Within r2SCAN, tetragonal MgInGaTe4 in I-4 is found to have a r2SCAN phonon thermal conductivity in the a direction at 300 K from Boltzmann transport theory of 3.53 W m-1 K-1, a lattice thermal cond. κ_latt ∥ b (T = 300 K, r2SCAN, Boltzmann eq.) of 3.53 W m-1 K-1, a c-axis lattice thermal conductivity at 300 K from the Boltzmann transport equation with r2SCAN of 3.91 W m-1 K-1, a κ-weighted median phonon MFP (r2SCAN, BTE, 300 K) of 80.5 nm, a r2SCAN-BTE orientationally averaged lattice thermal conductivity at 300 K in the isotopically pure limit of 3.72 W m-1 K-1 and a four-phonon (4ph) share of scattering among the phonons responsible for heat transport at 300 K from the Peierls–Boltzmann equation in r2SCAN of 9.0 %.
tetragonal Ag2BeSiTe4 in I-4 was studied in HSE06, where its computed Eg equals 1.78 eV.
The (011) surface of Y6Se2S in P21/c was studied in r2SCAN, where its surface formation energy equals 1.07 J/m².
Experimentally, PNF2 (Cmc21) has a volume of 14.20 Å³/atom (diffraction). Within optB86b-vdW, PNF2 in Cmc21 is found to have a cell volume per atom of 13.8 A^3/atom.
The (150) surface of orthorhombic CuZn3InS5 in C222_1 was studied in r2SCAN, where its surface formation energy equals 0.57 J/m².
monoclinic K4Ti2(O2)2F8·H2O in C2/c (element: O, hole: whole) was studied in r2SCAN, with a whole hole, where its O K-edge energy at the first inflection point (full core hole) equals 532.0 eV, its O K-edge first-peak energy with a full core hole equals 532.4 eV, its O K-edge XANES first-peak cross section (full core hole) equals 4.133 Mb and its O K-edge XANES main peak position with a full core hole equals 532.4 eV.
Within r2SCAN, hexagonal Mg2PtSi in P6_3/mmc is found to have a bulk modulus B0 of 109 GPa.
Within r2SCAN+U, tetragonal LiTlNiF6 in P4_2nm is found to have a net magnetization of 0.00 μ_B/atom.
As measured, CoTa2O6 (P42/mnm) has a band gap of 3.22 eV (trirutile, powder, UV-Vis diffuse reflectance). trirutile cobalt(II) tantalate was studied in HSE06, where its computed Eg equals 3.88 eV.
arsenopyrite-type FeSbS was studied in r2SCAN, where its ΔHf equals -0.25 eV/atom.
Within r2SCAN+D3, rhombohedral SbSiTe3 in R-3 is found to have a ΔHf of -0.14 eV/atom.
rhombohedral In6ReO12 in R-3 (gap: own, wavelength: 248, period: 100, width: 30, height: 150) was studied in r2SCAN with the gap of VASP's r2SCAN, with independent particles, where its film RI at 248 nm equals 1.86 and its film extinction coefficient at 248 nm equals 0.64.
monoclinic Mn(SeO3)2 (manganese(IV) selenite) in P2_1/c was studied in r2SCAN+U, where its cell volume per atom equals 14.0 A^3/atom.
Within HSE06, monoclinic ZnMnSi2O6 in P2_1/c (temperature: 300) (remark: without scattering by spins) is found to have a BTE-calculated κ_latt in the direction of easiest heat flow at 300 K (DFT-HSE06) of 4.66 W m-1 K-1, an average isotopically pure lattice thermal conductivity at 300 K (BTE, HSE06) of 2.78 W m-1 K-1, an a-axis lattice thermal conductivity at 300 K (BTE, HSE06) of 1.80 W m-1 K-1, a lattice thermal conductivity along the b axis at 300 K from the Boltzmann transport equation with HSE06 of 1.84 W m-1 K-1 and a κL along c at 300 K (HSE06, phonon BTE) of 4.34 W m-1 K-1.
Within r2SCAN, PrAuSn in P63mc is found to have a cell volume per atom of 25.5 A^3/atom.
pyrochlore bismuth tin oxide in Fd-3m was studied in r2SCAN, where its elastic shear modulus equals 80 GPa and its elastic modulus equals 208 GPa.
monoclinic TlMn2S4 in P2/m was studied in r2SCAN, where its largest site-resolved magnetic moment equals 3.48 μB, its volume magnetization μ0M equals 0.51 T, its magnitude of the spin polarization at the Fermi level equals 100 % and its energy by which FM order is favored over the best competing order equals 5 meV per magnetic atom.
tetragonal AgCuCdGeSe4 in I-4 was studied in r2SCAN, where its ΔHf equals -0.39 eV/atom.
tetragonal Li3Pd4Sb in I4/mmm was studied in r2SCAN, where its ΔHf equals -0.54 eV/atom.
rhombohedral MnCo3Si4 in R3 was studied in r2SCAN, where its largest site-resolved magnetic moment equals 0.60 μB, its volume magnetization μ0M equals 0.27 T, its magnitude of the spin polarization at the Fermi level equals 40 % and its energy by which FM order is favored over the best competing order equals 27 meV per magnetic atom.
orthorhombic Sm(OH)2Cl in Pnma was studied in G₀W₀@r2SCAN (remark: 4f levels left out), where its computed lowest direct QP bandgap (G0W0, before subtracting the exciton binding energy) equals 7.73 eV.
Within r2SCAN+DMFT at 600 K with a fixed double counting, D023 MnPd3 (remark: with mostly assumed scattering) is found to have a thermoelectric power factor S²σ of the paramagnetic phase at 600 K from DMFT of 0.8 μW/(cm K²) and an electronic contribution to the thermal conductivity of the paramagnetic phase at 600 K (DMFT) of 22.6 W m-1 K-1.
tetragonal CuMg2AlSe4 in I-42m was studied in HSE06, where its net magnetization equals 0.00 μ_B/atom.
orthorhombic V4BC2 in Cmcm was studied in r2SCAN, where its ρph(300 K) along the best-conducting direction (r2SCAN) equals 49.33 μΩ·cm.
hexagonal Sr(SH)Br in P6_3mc was studied in r2SCAN+rVV10, where its computed Eg equals 4.23 eV.
MnAl3 in I4/mmm was studied in Meep, on r2SCAN, where its 365 nm extinction ratio as a wire-grid polarizer equals 35.4 dB and its 365 nm transmittance as a wire-grid polarizer equals 67 %.
Within HSE06, spinel iron(II) orthogermanate is found to have a phonon MFP at 50% of cumulative κL at 300 K from the HSE06 Boltzmann transport equation of 40.4 nm and a HSE06-BTE ratio of four-phonon to total scattering for heat-conducting modes at T = 300 K of 3.4 %.
Within r2SCANh, garnet-type Na3Ga3Te2O12 is found to have an optical dielectric constant of 3.21, a lowest zone-center optical phonon frequency of 91 cm⁻¹ and a frequency of the highest optical mode at the Γ point (LO–TO splitting included) of 862 cm⁻¹.
monoclinic Fe2Pd5 in C2/c was studied in Meep, on r2SCAN, where its dense L/S contrast of the mask equals 93.8 % and its reticle-induced offset in best focus between two pitches equals 14.0 nm.
Measurements on SiP2 (Pa-3) find a volume of 15.36 Å³/atom (diffraction). orthorhombic silicon diphosphide in Pbam was studied in r2SCAN+rVV10, where its cell volume per atom equals 20.7 A^3/atom.
monoclinic CuGaTeS in Cc (temperature: 600, bands: hse06, carriers: electrons, doping: 19) was studied in AMSET without the carriers' screening of phonons (r2SCAN's bands fitted to HSE06's, with spin-orbit coupling), where its POP share of the total electron scattering rate at 600 K (pure crystal) equals 89 %, its polar optical phonon scattering rate of electrons in the pure crystal at 600 K equals 27.0 per ps and its AMSET thermopower at n = 10¹⁹ cm⁻³ and T = 600 K equals -173 μV K⁻¹.
rhombohedral Ba6PtCu in R-3 was studied in r2SCAN, where its bulk modulus B0 equals 12 GPa.